Computed values

Measurements on BiTaO4 (Pnna) find a volume of 13.72 Å³/atom (diffraction). At the DFT-PBEsol level, orthorhombic BiTaO4 (Cmmm) (started as Cmmm) shows an atomic volume of 14.1 Å3/atom.